Computed values

| compound | symmetry | system | experimental value | theory | result |
|---|---|---|---|---|---|
| InB2AlP4 | Amm2 | +2% uniaxial strain along [001] | - | GGA-PBE | hole mass (harmonic mean over directions) 0.278 m_e; energy relative to the unstrained cell 3.621 meV/atom; uniaxial stress, positive in tension 3.479 GPa |
| Bi1 Nb1 O8 Si2 | I-4m2, no. 119 | under uniaxial strain of +1.5% in the [001] direction | - | HSE | calculated band gap 1.99 eV |
| Ni1 Ru1 Si2 | P4/mmm, no. 123 | - | - | GGA-PBEsol | bulk modulus 239 GPa |
| As1 B1 In1 Sb1 | Pmm2, no. 25 | +0.5% biaxial strain parallel to (001) | - | PBE+D3 | density of states within about 0.2 eV of the Fermi level 0.403 states/eV per atom; mean Fermi velocity 6.643 10⁵ m/s |
| Co2OS | R-3m | spins ferromagnetic | - | DFT-LDA | magnetic moment 0.59 μB/atom |
| phenacite-type germanium nitride | - | +3% biaxial strain parallel to (0001) | unstrained Ge3N4 (Fd-3m): refractive index = 2.4 (Brillouin scattering combined with laser ultrasonics) | r2SCAN+D3(BJ) | lowest optical phonon at the zone centre (negative if imaginary) 113.4 cm⁻¹; mean electronic relative permittivity 4.966; long-wavelength refractive index (mean over directions) 2.228 |
| simple cubic bismuth | Pm-3m, no. 221 | - | Bi (R-3m): Young's modulus = 32 GPa (in tension); Bi (rhombohedral, R-3m): shear modulus = 12.4 GPa; Bi (α-As type, R-3m): Poisson's ratio = 0.33 | MACE-MPA-0 (machine-learned potential) | shear modulus (Hill average) 14.28 GPa; Young's modulus (Hill average) 38.41 GPa; elastic constant C11 111.9 GPa; elastic constant C12 5.91 GPa; elastic constant C44 3.35 GPa; Poisson's ratio (Hill average) 0.345 |
| Cl1 Mg2 Mo1 N2 | P-6m2, no. 187 | - | - | DFT-LDA | density of states within about 0.2 eV of the Fermi level 0.343 states/eV per atom |